Computed values

Task: estimate the r2SCAN+rVV10 result for the (110) surface of Li3InSn2 [Cmcm].
Answer: surface energy σ 0.6 J/m^2

Task: estimate the r2SCAN result for MnRuAl3 [No. 99].
Answer: modulus of elasticity in shear 101 GPa and Young's modulus of elasticity 246 GPa

Task: estimate the HSE06 result for Hf2N2Te [No. 164].
Answer: calculated energy gap 0.0 eV

Q: What does r2SCAN give for Sc5As3Te2 [No. 166]?
A: The bulk modulus B is 82 GPa.

Q: What does r2SCAN+rVV10 give for Ho3AsSeS [No. 12]?
A: The calculated density is 8.43 g/cm³, the ΔE vs. competing phases is 11 meV per atom and the Fermi-level density of states is 0.35 per eV per atom.

Task: estimate the HSE06 result for pyrochlore Gd2Hf2O7.
Answer: calculated minimum direct band gap 5.04 eV

Q: What does r2SCAN give for InSnS2 [No. 123]?
A: The modulus of elasticity in shear is 24 GPa and the Young's modulus of elasticity is 64 GPa.

Q: What does r2SCAN+rVV10, Reuss's bound at 300 K give for InAl4N5 [I-4]?
A: The r2SCAN+rVV10 bulk modulus (Reuss average) at 300 K is 191.4 GPa.

Q: What does r2SCAN give for Li3BeGeP3 [No. 8]?
A: The bulk modulus B is 46 GPa.

Q: What does HSE06 with independent particles, at long wavelengths give for Fe2O3 [No. 12] (wavelength: 193)?
A: The HSE06 independent-particle refractive index in the long-wavelength limit is 2.15 and the static-limit birefringence Δn(0) at the HSE06 independent-particle level is 0.051.
When Fe2O3 (hematite, R-3c) is measured, the size of the birefringence is 0.28 (at 589 nm, approximate). When Fe2O3 (α, R-3c) is measured, the refractive index is 3.05 (at 500 nm, interference layer reflectometry).

Q: What does r2SCAN give for Ba2HfO4 [No. 139] (remark: without LO-TO splitting)?
A: The highest Γ-point phonon frequency is 544 cm-1.

Q: What does r2SCAN, Reuss's bound at 300 K give for Al [No. 225]?
A: The bulk modulus in the Reuss approximation at T = 300 K from the r2SCAN meta-GGA is 85.9 GPa.
As measured, it has a bulk modulus of 75.5 GPa (293 K, 99.99% purity).

Q: What does anisotropic Eliashberg theory in PBEsol give for LaRh3B2 [P6/mmm]?
A: The Tc (aniso. Eliashberg) is 5.9 K.
As measured, it has a superconducting temperature of 2.82 K (CaCu5 type).

Task: estimate the r2SCAN result for the ThCu2Si2 (103) surface [No. 139].
Answer: vacuum work function 3.8 eV

Q: What does DD-RSH-CAM with spin-orbit coupling give for ScNbO4 [No. 18]?
A: The calculated energy gap is 4.9 eV.
Measurements on ScNbO4 (monoclinic wolframite-type, P2/c) find a band gap of 4.8 eV (powder, UV-vis diffuse reflectance).

Q: What does r2SCAN+rVV10 give for Bi2CuSbSe5 [No. 62]?
A: The formation enthalpy is -0.3 eV/atom.